Compound, Space group, System, Functional, Remark, Maximum zone-center phonon frequency (no LO-TO splitting) [cm⁻¹], experiment
C1 Ge4 Si4 Sn1, #160, -, GFN1-xTB (tight binding), without LO-TO splitting, 677, -
ordered Sn0.5Ge0.5S, #8, -, LDA, without LO-TO splitting, 239, -
InLi3Se2, Cmme, -, revPBE+D3(BJ), without LO-TO splitting, 554, -
molybdenum ditelluride, -, 2D sheet, GGA-PBEsol, without LO-TO splitting, 296, -
defect chalcopyrite cadmium indium telluride, #82, -, GGA-PBEsol, without LO-TO splitting, 174, CdIn2Te4 (I-42m): highest zone-centre phonon 169 cm⁻¹ (infrared reflectivity)
indium(III) antimonide, #123, in the BiSb lattice, GGA-PBEsol, without LO-TO splitting, 98, "unstrained InSb (zincblende, F-43m): highest zone-centre phonon 179.6 cm⁻¹ (300 K, polarized micro-Raman)"
rutile titania, #136, -1% isotropic strain within the (001) plane, GGA-PBEsol, without LO-TO splitting, 814, "unstrained TiO2 (P42/mnm): highest zone-centre phonon 828 cm⁻¹ (300 K, polarised Raman)"
platinum(IV) sulfide, #164, uniaxial [1-100] strain of -0.8%, PET-MAD-S 1.6+D3(BJ) (machine-learned potential), doubtful: it relaxed to a cell whose proportions differ from the given one's by over 8%; without LO-TO splitting, 354, "PtS2 (P-3m1): highest zone-centre phonon 343 cm⁻¹ (film, Raman)"